DFT results

At the DFT (PBEsol) level, intermetallic Hf2FeIr3 [Cmmm, #65] (-0.75% uniaxial deformation along [001]) shows a lattice parameter a of 4.038 angstrom, a b lattice parameter of 12.34 angstrom, a length of lattice vector c of 3.698 angstrom, a calculated density of 17.84 g/cm³, a nearest-neighbor distance averaged over all atoms of 2.693 angstrom and a shortest bond length from Ir to its first coordination sphere of 2.657 angstrom. According to r2SCAN meta-GGA, ordered MgIn0.75Ga0.25 [P4/mmm, #123] has a lattice parameter a of 3.179 angstrom, a length of lattice vector c of 17.09 angstrom, a calculated density of 4.919 g/cm³ and a nearest-neighbor distance averaged over all atoms of 3.067 angstrom. According to r2SCAN meta-GGA, Sn2TiO4 (tin titanium oxide) [P4_2/mbc, #135] (-3% uniaxial deformation along [110]) has a lattice parameter a of 8.445 angstrom, a length of lattice vector c of 5.965 angstrom, a calculated density of 5.458 g/cm³, a nearest-neighbor distance averaged over all atoms of 2.009 angstrom, a shortest bond length from Ti to its first coordination sphere of 1.948 angstrom and a longest Ti bond length in the first coordination shell of 1.994 angstrom. Experiment gives unstrained Sn2TiO4 (P42/mbc) a = 8.492, c = 5.923 Å (X-ray diffraction). According to r2SCAN meta-GGA, intermetallic Sr2CuGa [R3m, #160] has a lattice parameter a of 4.379 angstrom, a length of lattice vector c of 24.29 angstrom, a calculated density of 3.810 g/cm³ and a nearest-neighbor distance averaged over all atoms of 2.889 angstrom.